Computed values

Task: estimate the r2SCAN result for GaSb-I ((001)-plane biaxial strain: +2%) (remark: doubtful: the gap is so narrow that the bands may be crossed or inverted).
Answer: calculated VBM–CBM gap 0.10 eV
In experiments on unstrained GaSb (cubic, F-43m), the band gap is 0.72 eV (300 K).

Task: estimate the r2SCAN+rVV10 result for Hf2ZrN (Cmmm) (+1.2% uniaxial strain along [010]).
Answer: calculated VBM–CBM gap 0.00 eV

Q: What does LAK give for trigonal In3Al3NP5 (P3m1) (at 1.5 gigapascals) (remark: doubtful: the gap is so narrow that the bands may be crossed or inverted)?
A: The calculated VBM–CBM gap is 0.14 eV.

Q: What does HSE06 give for cubic NaSrAlH6 (F-43m)?
A: The calculated VBM–CBM gap is 3.62 eV.

Q: What does SOGGA give for Hf3TaAs (Pm-3m)?
A: The calculated VBM–CBM gap is 0.00 eV.

Q: What does LDA give for trigonal ordered AlP0.5Sb0.5 (P3m1)?
A: The calculated VBM–CBM gap is 0.19 eV.

Task: estimate the HLE17 result for orthorhombic Ba3Ti2O7 (Fmm2).
Answer: calculated VBM–CBM gap 2.43 eV

Task: estimate the HSE06 result for TiNbSi (P4/nmm).
Answer: calculated VBM–CBM gap 0.00 eV

Task: estimate the HISS result for cubic PtSn (P2_13) (using the RhSn cell parameters).
Answer: calculated VBM–CBM gap 0.00 eV
Experiment gives unstrained PtSn (B8_1, P63/mmc) a band gap of 0 eV (a metal, no gap).

Task: estimate the HSE03+SOC result for rhombohedral AuAlSe2 (R-3m).
Answer: calculated VBM–CBM gap 1.69 eV

Q: What does LDA (VWN) give for hexagonal HfCoP (P-6m2)?
A: The calculated VBM–CBM gap is 0.00 eV.

Task: estimate the HSE06 result for orthorhombic Ti2AgAu5 (Cmmm).
Answer: calculated VBM–CBM gap 0.00 eV

Q: What does r2SCANh give for tetragonal K2MgCdSb2 (P-4m2)?
A: The calculated VBM–CBM gap is 1.27 eV.

Task: estimate the r2SCAN+rVV10 result for cubic Ba2MnTeO6 (Fm-3m) ((001)-plane biaxial strain: +0.75%) (remark: not the ground state).
Answer: calculated VBM–CBM gap 0.89 eV

Q: What does RS-DDH give for orthorhombic ordered Ba0.5Ca0.5F2 (Cmcm)?
A: The calculated VBM–CBM gap is 10.77 eV.

Task: estimate the r2SCANh result for tetragonal Al3BN2P2 (P-4m2).
Answer: calculated VBM–CBM gap 1.23 eV

Q: What does LDA give for monoclinic Hf3GeO8 (C2/m)?
A: The calculated VBM–CBM gap is 2.27 eV.

Task: estimate the LDA result for orthorhombic Co2Sn3Pb (Fmm2) (at 8 gigapascals).
Answer: calculated VBM–CBM gap 0.00 eV

Q: What does HSE06 give for tetragonal PdMn8 (I4/mmm)?
A: The calculated VBM–CBM gap is 0.00 eV.

Q: What does HSE06 give for MgZnO2 (Cmmm) (+1% biaxial strain in the (001) plane)?
A: The calculated VBM–CBM gap is 3.74 eV.
Experimentally, MgZnO2 (alloy, P63mc) has a band gap of 4.5 eV (film).

Task: estimate the LDA result for rhombohedral ordered Sn0.25Si0.75 (R3m) ((0001)-plane biaxial strain: -1.6%).
Answer: calculated VBM–CBM gap 0.00 eV

Task: estimate the HSE06 result for tetragonal ordered In0.8Al0.2N (I-4m2).
Answer: calculated VBM–CBM gap 1.06 eV

Q: What does HSE06 give for cubic MnZrF6 (+1% (001) biaxial strain, out-of-plane dimension fixed)?
A: The calculated VBM–CBM gap is 5.84 eV.

Task: estimate the HSE06 result for trigonal RbCu3O2 (P-3m1).
Answer: calculated VBM–CBM gap 2.78 eV